Calculated properties

When RbLaO2(11-20) surface (R-3m) (t_film = 5.6 Å) is calculated with HSE06@PBE, the calculated band-gap energy is 2.7 eV.
We ran r2SCAN meta-GGA on neutral interstitial nitrogen (N_i) in Y2Sc3AlN6 (C2/m) (36-atom supercell) (remark: doubtful) and found that its net spin magnetic moment per cell is 1 μ_B and its largest atomic spin magnetic moment is 0.174 μ_B.
We ran r2SCAN meta-GGA on lanthanum lutetium oxide (P3m1) and found that its atomic volume is 15 Å³ per atom.
We ran WC on HfTaNbC3(010) surface (Imm2) (t_film = 4.5 Å) and found that its workfunction is 3.2 eV.
We ran GGA-PBE on TiTaSi2 (Immm) and found that its formation energy is -0.4 eV/atom.
We ran MACE-MPA-0+D3(BJ) (machine-learned potential) on a 2D slab of In6Te3SeS2 and found that its formation energy is -0.3 eV/atom.
When ScAl3Ga4O12 (R3) is calculated with GGA-PBEsol, the density is 5.210 g/cm^3, the average nearest-neighbor distance ⟨d_NN⟩ is 1.903 angstrom, the length of lattice vector a is 4.964 angstrom, the cell parameter along the c axis is 26.74 angstrom, the avg. distance from Al to its 6 NNs is 1.936 angstrom and the avg. distance from Sc to its 6 NNs is 2.078 angstrom.
When strontium nitride chloride (R-3m) is calculated with GGA-PBE, the length of lattice vector a is 3.913 angstrom and the cell parameter along the c axis is 21.33 angstrom. Experimentally, it has a = 3.889, c = 20.898 Å (powder diffraction).